[rMS-RPBEl] Ti10B3C3Si4 in P2/m: theoretical band-gap energy = 0.00 eV
[HISS] Mg5Rh6Bi intermetallic in Cmmm, (010) surface, 19.8 Å thin film: density of states within about 0.2 eV of the Fermi energy = 0.286 states/eV per atom
[vdW-DF] silver copper chloride (AgCu2Cl4) in P-42m, neutral v_Cu, calculated in a cell of 28 atoms (remark: doubtful: the smearing may have much effect on the result): spin polarization around the Fermi energy = -2.82 %, net magnetic moment of the simulation cell (spin only) = 0.440 Bohr magnetons, maximum atom-resolved spin moment = 0.038 Bohr magnetons
[r²SCAN] hafnium zirconium titanium nitride (Hf3Zr2TiN6) in P-3m1, O_N (site 2 of 3), substitution level 1/24: density of states within about 0.4 eV of the Fermi energy = 0.317 states/eV per atom
[SCAN] La8GeP3Te4 in R-3m: density of states within about 0.4 eV of the Fermi energy = 0.363 states/eV per atom
[r²SCAN+rVV10] hafnium niobium titanium oxide (HfNb2TiO8) in Imm2, (100) surface, 10.1 Å thin film (remark: doubtful: a label or description may not fit the structure that was computed): work function φ = 3.91 eV
[HSE] akimotoite (MgSiO3) in R-3, Cd substituting for Si, 1 in 8: energy of substitution = 10.56 eV
[PET-OMAD-S (machine-learned potential)] Sc2Mo2BC2 in P1: formation enthalpy = -0.41 eV/atom
[LDA] molybdenum, Ti_Mo, substitution level 1/32 (remark: doubtful: it includes the strain energy of another functional's geometry): energy of substitution = -1.04 eV
[GGA-PBEsol] B4N3P in Amm2, Se_P, substitution level 1/8: energy of substitution = 3.16 eV
[PET-OMat-S (machine-learned potential)] Ti2NiPtAl10 intermetallic in I4/mmm: shear sound speed (polycrystalline) = 3.463 km s⁻¹, θ_D from the mean sound velocity = 455.5 K
[EAM (force field)] CoPt2Ni2 intermetallic in R3m, (11-20) surface, 5.3 Å thin film: surface formation energy = 2.28 J m-2
[LDA] Sc3Ir2Cu intermetallic in P4/mmm, (110) surface, 8.9 Å thin film (remark: doubtful: it includes the strain energy of another functional's geometry): surface formation energy = 1.97 J m-2
[r²SCAN+rVV10] Pt4SSe5Te2 in Pm, neutral v_Pt (next to 1 S, 3 Se and 2 Te), calculated in a cell of 24 atoms: density of states within about 0.4 eV of the Fermi energy = 0.299 states/eV per atom
[r²SCAN] ErAu4 intermetallic in I4/m: theoretical band-gap energy = 0.00 eV
[GGA-PBEsol] TaRh2 intermetallic in Cmcm, (010) surface, 11.9 Å thin film: density of states within about 0.2 eV of the Fermi energy = 0.761 states/eV per atom
[GGA-PBEsol] TiTaNbRu3 intermetallic in P4mm, neutral Ta_Ti, 24-site supercell, all Δμ = 0 relative to the elemental phases: defect formation enthalpy ΔH_f = 0.87 eV
[r²SCAN] Sc2SbTe (11-20) in P63/mmc, 6.1 Å thin film: surface formation energy = 0.97 J m-2
[rVV10] tantalum telluride (Ta2Te3) in P21/m: atomic volume = 27.2 Å^3/atom [experiment: Ta2Te3 (C2/m): volume 25.83 Å³/atom (diffraction)]
[rev-vdW-DF2] antimony pentaselenide in C2/m: G_VRH = 10.71 GPa, modulus of elasticity (Hill average) = 25.85 GPa, ν (Hill average) = 0.206
[r²SCAN] U2N2Te in I4/mmm: density of states within about 0.2 eV of the Fermi energy = 0.737 states/eV per atom, spin polarization around the Fermi energy = 100 %, maximum atom-resolved spin moment = 1.594 Bohr magnetons
[HSE] niobium sulfide (Nb5S2) in I4/mmm, (110) surface, 4.7 Å thin film (remark: doubtful: it includes the strain energy of another functional's geometry): surface formation energy = 1.58 J m-2
[PET-OMat-S (machine-learned potential)] Zn6Se5Te in Cm, neutral Te_Se (site 4 of 5), 36-site supercell, all Δμ = 0 relative to the elemental phases: defect formation enthalpy ΔH_f = 0.52 eV
[HSE] FeCo3PtNi3 intermetallic in R-3m, Mn_Fe, substitution level 1/4: density of states within about 0.4 eV of the Fermi energy = 0.286 states/eV per atom, spin polarization around the Fermi energy = -43.56 %, net magnetic moment of the simulation cell (spin only) = 49.1 Bohr magnetons, maximum atom-resolved spin moment = 3.910 Bohr magnetons
[HSE03] MoSiGe in P3212: median energy of optical transitions = 3.071 eV
[HISS] W2S3Te in C2/m, sheet, 3 layers (remark: doubtful): electron affinity (EA) = 4.44 eV
[GGA-PBEsol] RhPt2Ni2Al5 intermetallic, (110)-oriented film, thickness t ≈ 8 Å (ordered-cell indices), Ag substitution at the outermost Pt sites: work function φ = 4.79 eV
[HSE] SnGe3Te4 in R3m, Tl substituting for Sn, 1 in 4: theoretical largest eigenvalue gap in the neighborhood of the Fermi level = 0.212 eV, theoretical electronic gap between occupied and empty levels = 0.000 eV
[vdW-DF2] lanthanum tantalate (101) in I41/a, 9.7 Å thin film: electron affinity (EA) = 2.02 eV
[GGA-PBEsol] Zr4C3P in P63/mmc, neutral H_i, 48-site supercell, all Δμ = 0 relative to the elemental phases: defect formation enthalpy ΔH_f = 0.51 eV
[HSE] TiRu3RhAl3 intermetallic in P4mm, (110) surface, 4.2 Å thin film: density of states within about 0.2 eV of the Fermi energy = 0.483 states/eV per atom
[PET-OMat-S (machine-learned potential)] MgAg3ZnGa intermetallic in P21/m, (100) surface, 14.8 Å thin film: surface formation energy = 0.77 J m-2